We ran PET-OMat-S (machine-learned potential) on Au2PdIn (Pmmm, #47) and found that its modulus of rigidity (Hill average) is 25.72 GPa, its E_VRH is 72.14 GPa, its ν_VRH is 0.402, its longitudinal acoustic velocity (polycrystalline average) is 3.329 km s⁻¹, its polycrystalline transverse sound velocity is 1.346 km s⁻¹ and its Θ_D (elastic) is 173.2 K.
When W2O3S3 (Cmmm) is calculated with CHGNet 0.3.0 (machine-learned potential), the modulus of rigidity (Hill average) is 31.43 GPa, the E_VRH is 85.62 GPa, the ν_VRH is 0.362, the longitudinal acoustic velocity (polycrystalline average) is 5.245 km s⁻¹, the polycrystalline transverse sound velocity is 2.439 km s⁻¹ and the Θ_D (elastic) is 300.8 K.
In the lab, GaP (F-43m) shows a shear modulus of 56.5 GPa, a Young's modulus of 140 GPa, a C11 of 141.2 GPa (cubic ZnS structure), a C12 of 62.03 GPa and a C44 of 70.3 GPa (298 K). When zinc blende GaP (F-43m, #216) is calculated with RPBE, the modulus of rigidity (Hill average) is 49.71 GPa, the E_VRH is 120.8 GPa, the C11 is 118.3 GPa, the C12 is 46.89 GPa and the C44 is 62.06 GPa.
We ran PET-OMAD-S+D3(BJ) (machine-learned potential) on GaBNP (P3m1, #156) (at 5 GPa) and found that its modulus of rigidity (Hill average) is 112.0 GPa, its E_VRH is 280.9 GPa, its C11 is 350.8 GPa, its C12 is 112.6 GPa, its C13 is 75.86 GPa and its C33 is 488.8 GPa.
We ran EAM (force field) on CoAg2Al3 (P3m1, #156) (remark: doubtful: it relaxed to a cell whose proportions differ from the given one's by over 8%) and found that its modulus of rigidity (Hill average) is 34.09 GPa, its E_VRH is 92.05 GPa, its C11 is 170.6 GPa, its C12 is 91.47 GPa, its C13 is 65.32 GPa and its C33 is 144.4 GPa.
We ran MACE-MPA-0 (machine-learned potential) on Ce2RuAlO6 (P4/mmm, #123) and found that its modulus of rigidity (Hill average) is 65.65 GPa, its E_VRH is 177.3 GPa, its C11 is 272.6 GPa, its C12 is 185.0 GPa, its C13 is 129.6 GPa and its C33 is 339.7 GPa.
When Fe7Co (P2/m) is calculated with MEAM (force field), the modulus of rigidity (Hill average) is 81.87 GPa, the E_VRH is 213.8 GPa, the ν_VRH is 0.306, the longitudinal acoustic velocity (polycrystalline average) is 6.044 km s⁻¹, the polycrystalline transverse sound velocity is 3.197 km s⁻¹ and the Θ_D (elastic) is 469.2 K.
When MgZnGe2O6 (R3) is calculated with MACE-MPA-0 (machine-learned potential), the modulus of rigidity (Hill average) is 72.76 GPa, the E_VRH is 189.4 GPa, the C11 is 324.2 GPa, the C12 is 133.7 GPa, the C13 is 74.66 GPa and the C33 is 246.7 GPa.
When Ga2AlN3 (Imm2, #44) is calculated with PBE, the modulus of rigidity (Hill average) is 107.8 GPa and the E_VRH is 269.4 GPa.
In experiments on CsBr (Pm-3m), the shear modulus is 8.8 GPa, the Young's modulus is 22.2 GPa (polycrystal, 300 K, Hill average computed from single-crystal elastic constants), the C11 is 30.63 GPa (CsCl type, single crystal, 298 K, adiabatic), the C12 is 8.07 GPa (CsCl type, single crystal, 298 K) and the C44 is 7.49 GPa (cubic, single crystal, 298 K). We ran r2SCAN on CsCl-type CsBr (Pm-3m, #221) and found that its modulus of rigidity (Hill average) is 9.44 GPa, its E_VRH is 23.55 GPa, its C11 is 30.64 GPa, its C12 is 7.94 GPa and its C44 is 8.35 GPa.
When Au3SbS3 (R3c) is calculated with PET-OMat-S+D3(BJ) (machine-learned potential), the modulus of rigidity (Hill average) is 17.13 GPa, the E_VRH is 45.98 GPa, the C11 is 64.63 GPa, the C12 is 30.34 GPa, the C13 is 46.37 GPa and the C33 is 68.84 GPa.
When InGaSe3 (R32, #155) is calculated with MACE-MPA-0 (machine-learned potential), the modulus of rigidity (Hill average) is 6.65 GPa, the E_VRH is 19.21 GPa, the C11 is 84.52 GPa, the C12 is 67.04 GPa, the C13 is 36.45 GPa and the C33 is 83.96 GPa.
When rock-salt ScSe (Fm-3m) is calculated with PET-OMat-S (machine-learned potential), the modulus of rigidity (Hill average) is 29.86 GPa, the E_VRH is 79.83 GPa, the C11 is 180.5 GPa, the C12 is 31.89 GPa and the C44 is 14.46 GPa.
Experiment gives CdSe (P63mc) a shear modulus of 15.3 GPa, a Young's modulus of 50 GPa, a C11 of 74.1 GPa (hexagonal, single crystal, 298 K), a C12 of 45.16 GPa (hexagonal, single crystal, 298 K) and a C13 of 39.3 GPa (hexagonal, point group 6mm, single crystal). We ran r2SCAN on cadmoselite (CdSe) and found that its modulus of rigidity (Hill average) is 14.86 GPa, its E_VRH is 40.67 GPa, its C11 is 72.31 GPa, its C12 is 44.04 GPa and its C13 is 37.15 GPa.
When Fe2PtPd3Ni2 (Pmm2, #25) is calculated with SevenNet-l3i5 (machine-learned potential), the modulus of rigidity (Hill average) is 64.64 GPa and the E_VRH is 172.5 GPa.
Experimentally, MgSiN2 (Pna21) has a shear modulus of 113 GPa (powder) and a Young's modulus of 281 GPa (powder). We ran PBEsol on MgSiN2 (P3m1, #156) and found that its modulus of rigidity (Hill average) is 82.43 GPa, its E_VRH is 210.8 GPa, its C11 is 298.0 GPa, its C12 is 110.7 GPa and its C13 is 71.69 GPa.
We ran PET-MAD-S 1.6 (machine-learned potential) on Na2LiClBr2 (P3m1, #156) and found that its modulus of rigidity (Hill average) is 12.38 GPa, its E_VRH is 31.95 GPa, its C11 is 37.98 GPa, its C12 is 19.54 GPa, its C13 is 17.50 GPa and its C33 is 44.26 GPa.
When Cd2AsI (R3m, #160) (on the lattice of Cd2AsBr) is calculated with optB88-vdW, the modulus of rigidity (Hill average) is 11.21 GPa, the E_VRH is 30.34 GPa, the C11 is 65.01 GPa, the C12 is 36.80 GPa, the C13 is 15.30 GPa and the C33 is 52.61 GPa.
When cubic spinel CdIn2O4 is calculated with PBE, the modulus of rigidity (Hill average) is 44.32 GPa, the E_VRH is 119.1 GPa, the C11 is 165.3 GPa, the C12 is 107.2 GPa and the C44 is 58.84 GPa.
We ran PET-MAD-S 1.6 (machine-learned potential) on ZrTiH2 (Pm, #6) and found that its modulus of rigidity (Hill average) is 45.32 GPa and its E_VRH is 118.7 GPa.
When WMoS4 (P-6m2, #187) is calculated with LDA, the modulus of rigidity (Hill average) is 47.52 GPa, the E_VRH is 113.9 GPa, the C11 is 254.7 GPa, the C12 is 58.61 GPa and the C13 is 11.52 GPa.
We ran PET-OMat-S (machine-learned potential) on TiWGe (P-62m, #189) and found that its modulus of rigidity (Hill average) is 71.27 GPa, its E_VRH is 189.5 GPa, its C11 is 294.0 GPa, its C12 is 159.1 GPa, its C13 is 141.2 GPa and its C33 is 220.0 GPa.
We ran PET-MAD-S 1.6 (machine-learned potential) on Ge5C3 (P-43m, #215) and found that its modulus of rigidity (Hill average) is 94.89 GPa, its E_VRH is 228.5 GPa, its C11 is 220.6 GPa, its C12 is 82.56 GPa, its C44 is 117.5 GPa and its ν_VRH is 0.204.
We ran Stillinger-Weber (force field) on ZnHg2STe2 (P3m1) and found that its modulus of rigidity (Hill average) is 17.62 GPa, its E_VRH is 47.44 GPa, its C11 is 72.42 GPa, its C12 is 38.38 GPa, its C13 is 39.04 GPa and its C33 is 87.10 GPa.